Simulation summary

Hf1 Se1 Te1 (P2_1/m) | rev-vdW-DF2 | volume 28.0 Å³/atom
LaY4P5 (Immm) | r2SCAN+SOC | volume 24.0 Å³/atom
Al4 Cr1 Mo1 Ru6 (Amm2) | MACE-MPA-0 (machine-learned potential) | volume 13.8 Å³/atom
NaCl-type magnesium telluride | HSE12 | volume 26.0 Å³/atom [experiment: MgTe (P63mc): volume = 32.42 Å³/atom (diffraction)]
Ge1 Pt2 Si2 (P2_1/m) | DFT (r2SCAN) | volume 17.1 Å³/atom
Cu4 Ni1 (I4/m) | DFT (PBEsol) | volume 11.1 Å³/atom
Al1 Co8 Ti3 (Pmmm) | DFT (PBEsol) | volume 11.3 Å³/atom
germanium dioxide (Ibam) | DFT (PBEsol) | volume 15.0 Å³/atom [experiment: GeO2 (P42/mnm): volume = 9.26 Å³/atom (diffraction)]